Computed values

Within PET-OMat-S (machine-learned potential), Na2Te in Fm-3m is found to have a volume of 32.9 Å^3/atom. Experiment gives it a volume of 32.60 Å³/atom (diffraction).